Computed values

HSE06 predicts that magnesium fluoride (No. 141) has a calculated VBM–CBM gap of 9.52 eV. When MgF2 (P42/mnm) is measured, the band gap is 12.4 eV (reflectance).
HSE06 gives SrB5C2N2H3 (Pc) a calculated VBM–CBM gap of 3.06 eV.
HSE06 with spin-orbit coupling predicts that Be2PoTe (No. 26) has a calculated VBM–CBM gap of 1.76 eV.
HSE06 gives Cs2AsP2 (No. 69) a calculated VBM–CBM gap of 1.06 eV.
r²SCAN predicts that Ti3C2Sb (No. 194) has a calculated VBM–CBM gap of 0.00 eV.
r²SCAN predicts that Fe3B2 (P4/mbm) has a calculated VBM–CBM gap of 0.00 eV.
HSE06 predicts that Ba3AgIO7 (No. 63) has a calculated VBM–CBM gap of 1.74 eV.
HSE06 predicts that Cu2MgGeSe4 (No. 82) has a calculated VBM–CBM gap of 1.27 eV.
r2SCAN+rVV10 predicts that Cd2SiS4 (No. 227) has a calculated VBM–CBM gap of 0.91 eV.
r2SCAN+rVV10 predicts that Sb8Te (No. 12) has a calculated VBM–CBM gap of 0.00 eV.
HSE06 predicts that LiNiScWO6 (No. 146) has a calculated VBM–CBM gap of 4.32 eV.
HSE06 predicts that AgAlP2S6 (No. 4) has a calculated VBM–CBM gap of 2.85 eV.
HSE06 predicts that alpha-NiMoO4 (C2/m) has a calculated VBM–CBM gap of 4.07 eV. As measured, it has a band gap of 2.0 eV.
HSE06 gives CaCdSi2N4 (No. 82) a calculated VBM–CBM gap of 3.46 eV.
HSE06 gives thallium tungstate (No. 164) a calculated VBM–CBM gap of 4.19 eV.
HSE06 predicts that half-Heusler ErNiSb (remark: 4f levels left out) has a calculated VBM–CBM gap of 0.42 eV.